* cubic antiperovskite Sr3PbO: DFT-LDA atomic volume 26 A^3/atom [experiment: volume 27.32 Å³/atom (diffraction)]